the C54 Al$_{2}$Ru (001) surface (6.6 Å slab) was studied in r2SCAN, where its E$_{vac}$ − E$_{F}$ equals 4.46 eV.
monoclinic ordered In$_{0.25}$Ga$_{0.75}$S (Cm, no. 8) was studied in PET-OMat-S+D3(BJ) (machine-learned potential), where its compression modulus equals 33 GPa.
cubic VAg$_{3}$Te$_{4}$ (P$\bar{4}$3m, no. 215) was studied in TASK, where its calculated largest eigenvalue gap in the neighborhood of the Fermi level equals 0.714 eV and its calculated occupied-unoccupied gap equals 0.714 eV.
Within N12-SX, LiCl (F-43m) is found to have a calculated largest eigenvalue gap in the neighborhood of the Fermi level of 7.492 eV and a calculated occupied-unoccupied gap of 7.492 eV. In the lab, LiCl (phase not stated) shows a band gap of 9.4 eV (minimum gap).
A La$_{Ba}$ center in tetragonal AuBa$_{2}$ (I4/mmm, no. 139) (on 1 of 18 sublattice sites) was studied in PBEsol, where its mean density of states in a window of roughly ±0.4 eV centred on E$_{F}$ equals 0.896 states/eV per atom.
Within PBEsol, Y4TeSSe4 (Cm) is found to have an electron effective mass of 0.35 mₑ.
VCrFeSi (F-43m) was studied in r2SCAN (remark: doubtful), where its volume equals 11.4 Å3/atom.
Within r2SCAN, orthorhombic Ga$_{4}$AlZn$_{2}$Ba (Immm, no. 71) (remark: doubtful: the cell and its end members may not have kept one structure) is found to have an alloy formation enthalpy from the Immm parent compounds BaZn$_{2}$Al$_{5}$ and BaZn$_{2}$Ga$_{5}$ of -4.970 meV atom⁻¹.
CrB-type MoB was studied in r2SCAN, where its volume equals 10.3 Å3/atom. In experiments on MoB (I41/amd), the volume is 10.23 Å³/atom (diffraction).
Within r2SCAN, an In$_{Au}$ center (site 2 of 5) in monoclinic Au$_{9}$Ti (C2/m, no. 12) (on 1 of 27 sublattice sites) is found to have a substitution energy of -0.53 eV.
Within r2SCAN, orthorhombic TaGe$_{2}$ (Fmmm, no. 69) is found to have a mean density of states in a window of roughly ±0.4 eV centred on E$_{F}$ of 0.262 states/eV per atom.
Within BEEF-vdW, the (11-20) surface of CaMg5P4 (P-3m1) (6.3 Å film) is found to have a surface energy per unit area of 0.99 J m-2.
Within HSE06, the monoclinic In$_{2}$AuPd$_{8}$ (100) surface (C2/m, no. 12) (13.4 Å slab) is found to have an E$_{vac}$ − E$_{F}$ of 4.35 eV.
Within LDA, the hexagonal ZnLaSi (11$\bar{2}$0) surface (P6$_{3}$/mmc, no. 194) (8.3 Å slab) is found to have an E$_{vac}$ − E$_{F}$ of 3.66 eV.
Within PBEsol, an O$_{N}$ center in tetragonal UNCl (P4/nmm, no. 129) (on 1 of 8 sublattice sites) (remark: doubtful) is found to have a mean density of states in a window of roughly ±0.4 eV centred on E$_{F}$ of 1.664 states/eV per atom and an electron spin polarization in an energy window around E$_{F}$ of 94.71 %.
rock-salt HfC was studied in rev-vdW-DF2, where its mean density of states in a window of roughly ±0.4 eV centred on E$_{F}$ equals 0.141 states/eV per atom.